Computed values

Compound, Space group, Case, Functional, Remark, Result, experiment
Mg2GeO2S2, Cm, -, PBEsol, -, lattice constant a 11.60 Å; lattice constant b 6.701 Å; lattice constant c 5.453 Å; density 3.409 g/cm³; mean distance to the nearest neighbour 2.011 Å; β of the conventional cell 91.65 °, -
SnGeSi2O8, Imm2, pressurized to 5 GPa, HSE06@PBE, -, computed band gap 4.72 eV, -
Co3TeO6, R3, -, r2SCAN, not the ground state; doubtful: it includes the strain energy of another functional's geometry, energy of formation -1.12 eV per atom, -
MnPTe3, C2/m, -, PBE, -, density of states within about 0.2 eV of the Fermi level 0.547 states/eV per atom; spin polarisation near the Fermi level 28.25 %; largest spin moment on one atom 4.037 μB, -
InGaO3, R32, under biaxial strain of -0.5% in the (0001) plane, PBEsol, -, lattice constant a 5.257 Å; lattice constant c 13.98 Å; density 6.923 g/cm³; mean distance to the nearest neighbour 2.027 Å; shortest distance from O to its first shell of neighbours 1.976 Å; longest distance from O to its first shell of neighbours 2.086 Å, -
PtNiSi2, Pmc21, -1.5% biaxial strain in the (100) plane, PBE, -, "density of states within about 0.2 eV of the Fermi level 0.237 states/eV per atom; energy relative to the unstrained cell 4.540 meV/atom; mean in-plane stress, positive in tension -3.542 GPa", -
Al6Se5S, -, nanosheet, LAK, -, computed smallest direct gap 2.740 eV, -
B2 RuAl, Pm-3m, +0.75% biaxial strain in the (111) plane, PET-MAD-S 1.6 (machine-learned potential), -, volume 13.4 Å³ per atom, unstrained RuAl (Pm-3m): volume 13.39 Å³/atom (diffraction)
palmierite-type Sr3V2O8, -, uniaxially strained by +1.2% along [0001], PBEsol, -, lattice constant a 5.557 Å; lattice constant c 20.29 Å; density 4.524 g/cm³; mean distance to the nearest neighbour 1.889 Å; shortest distance from V to its first shell of neighbours 1.701 Å; longest distance from V to its first shell of neighbours 1.716 Å, "unstrained Sr3V2O8 (trigonal R-3m): a = 5.622, c = 20.115 Å (300 K, powder XRD)"
CoIrGeSi, Pmm2, -, PET-OMat-S (machine-learned potential), -, energy of formation -0.23 eV per atom, -
WMoS4, -, "nanosheet, uniaxially strained by +1.5% along a shortest lattice vector, transverse dimensions unchanged", HSE06, -, ionization potential 6.25 eV, -
B2NAs, R3m, on the lattice of B2NP, RPBE, -, density of states within about 0.2 eV of the Fermi level 0.076 states/eV per atom, -
Ba2PbSn3O9, P4/mmm, +1.2% [100]/[001] shear strain, PET-MAD-S 1.6 (machine-learned potential), -, energy relative to the unstrained cell 0.597 meV/atom; shear stress 1.129 GPa, -
TiSnSi2O8, Immm, -, mBJ, -, mean electron mass 2.36 electron masses, -
Co2IrSi6, Immm, -, PBE, -, density of states within about 0.2 eV of the Fermi level 0.361 states/eV per atom, -
CuAu-ordered InGaP2, P-4m2, -, PBEsol, -, computed smallest direct gap 0.905 eV, "InGaP2 (alloy, F-43m): band gap 1.9 eV (295 K)"
Tl3ClBr2, P-6m2, -, PBEsol, without LO-TO splitting, top optical phonon 144 cm⁻¹, -
In3AlP3Sb, Amm2, -, PBE, -, energy of formation -0.24 eV per atom, -
PbVOF4, Fdd2, -, r2SCAN, -, largest spin moment on one atom 1.040 μB, -
GeSnC, P3m1, -, MACE-MPA-0 (machine-learned potential), -, energy of formation 0.60 eV per atom, -
TiPd6Ge3Si3, P3m1, using the TiCo6Ge3Si3 cell parameters, PBE, -, density of states within about 0.4 eV of the Fermi level 0.430 states/eV per atom; spin polarisation near the Fermi level 0.07 %; largest spin moment on one atom 0.272 μB, -
ZrBeSi, P63/mmc, -, LDA, -, lowest optical phonon at the zone centre (negative if imaginary) 190.9 cm⁻¹, -
BaPbZr2O6, Pmm2, uniaxially strained by +1.6% along [001], GW (G0W0 from PBEsol), -, computed smallest direct gap 4.793 eV, -
TaNbC2, Cm, -, MACE-MPA-0 (machine-learned potential), -, shear modulus (Hill average) 84.48 GPa; Young's modulus (Hill average) 232.5 GPa; Poisson's ratio (Hill average) 0.376; longitudinal speed of sound in a polycrystal 6.350 km/s; transverse speed of sound in a polycrystal 2.831 km/s; elastic Debye temperature 418.5 K, -